Simulation summary

Cu5Zn7Ca2Ge4 (space group Fmm2) by DFT-r2SCAN => volume 16 Å³/atom
Mg2Ga (space group R32) by MACE-MPA-0 (machine-learned potential) => volume 21 Å³/atom [experiment: Mg2Ga (P-62c): volume 20.15 Å³/atom (diffraction)]
Al2Mg2SrN4 (space group Cm) by PET-OMAD-S (machine-learned potential) => volume 12 Å³/atom
Mg2AgGaSe4 (space group I-42m) by DFT-PBEsol => volume 25 Å³/atom